With PET-OMat-S (machine-learned potential), we obtain for BeZrIrAl (P42/mmc, no. 131) a volume per atom of 15.3 Å³ per atom.

With DFT-HSE06, we obtain for CaLaGaSn (Amm2) a volume per atom of 29.5 Å³ per atom.

Calculations on LuAgMo2O8 (P-3m1, no. 164) (at 20 gigapascals) with DFT-HSE06 yield a volume per atom of 13.4 Å³ per atom.

With DFT-PBEsol, we obtain for Ti6PdSe2 (P-62m, no. 189) a volume per atom of 15.8 Å³ per atom.

Calculations on ZrV2O6 (Cm) (spins parallel) with DFT-PBEsol yield a volume per atom of 11.1 Å³ per atom.

Calculations on C30H18 (P21/c, no. 14) (at 4 gigapascals) with PET-OMAD-S+D3(BJ) (machine-learned potential) yield a volume per atom of 7.5 Å³ per atom. In the lab, C30H18 (P21/c) at ambient pressure shows a volume of 9.30 Å³/atom (100 K, diffraction).

With r2SCAN+rVV10, we obtain for Rn (Im-3m) a volume per atom of 64.0 Å³ per atom.

Calculations on HfNb5WN7 (I4mm, no. 107) with DFT-r2SCAN yield a volume per atom of 10.8 Å³ per atom.

Calculations on BaSrScRuO6 (F-43m, no. 216) with r2SCAN+rVV10 (remark: not the ground state) yield a volume per atom of 13.0 Å³ per atom.

With DFT-r2SCAN, we obtain for CrV3P4 (Pm, no. 6) a volume per atom of 13.0 Å³ per atom.

Calculations on Ni5Cu7 (P3m1) (-2.4% biaxial strain in the (0001) plane) with PET-OMat-S (machine-learned potential) yield a volume per atom of 10.9 Å³ per atom.

With DFT-HSE06, we obtain for TaWC2 (Imm2, no. 44) a volume per atom of 10.8 Å³ per atom.

With r2SCAN+SOC, we obtain for Y8C2BiAs3 (Amm2, no. 38) a volume per atom of 24.1 Å³ per atom.

Calculations on CuSbSeTe (R-3m) with rev-vdW-DF2 yield a volume per atom of 25.8 Å³ per atom.

Calculations on Si7GeSn6 (Imm2, no. 44) (at 8 gigapascals) with GAM yield a volume per atom of 24.3 Å³ per atom.

Calculations on α-Sr2VO4 (I4/mmm) with DFT-r2SCAN yield a volume per atom of 13.1 Å³ per atom. In the lab, it shows a volume of 13.22 Å³/atom (diffraction).